Simulation summary

With DFT-PBEsol, we obtain for Y3PdAg2 (space group P4/mmm, no. 123) a cell volume per atom of 22 Å3/atom.

With DFT-HSE06, we obtain for rutile SnO2 (space group P42/mnm) (-3% biaxial strain in the (100) plane) a cell volume per atom of 12 Å3/atom. In experiments on unstrained SnO2 (P42/mnm), the volume is 11.92 Å³/atom (diffraction).

Calculations on SrAg2S2 (space group I41/amd, no. 141) (-0.75% strain applied along the [100] axis) with DFT-PBEsol yield a cell volume per atom of 23 Å3/atom.

With CHGNet 0.3.0+D3(BJ) (machine-learned potential), we obtain for CO2 (space group Pbcn, no. 60) (pressure: 3 GPa) a cell volume per atom of 11 Å3/atom. When CO2 (Pa-3) at ambient pressure is measured, the volume is 14.82 Å³/atom (150 K, diffraction).

With r2SCAN+D3(BJ), we obtain for rhombohedral As2Te3 a cell volume per atom of 28 Å3/atom. Experiment gives As2Te3 (C2/m) a volume of 28.45 Å³/atom (diffraction).

With DFT-PBEsol, we obtain for RhSn4 (space group P3121) (at 1 GPa) a cell volume per atom of 23 Å3/atom.

Calculations on C12H10P2Te2 (space group P1, no. 1) with MACE-MPA-0+D3(BJ) (machine-learned potential) (remark: doubtful: it relaxed to a cell whose proportions differ from the given one's by over 8%) yield a cell volume per atom of 14 Å3/atom.

Calculations on Mn3Ge (space group P63/mmc) (at 4 GPa) with DFT-PBEsol yield a cell volume per atom of 11 Å3/atom.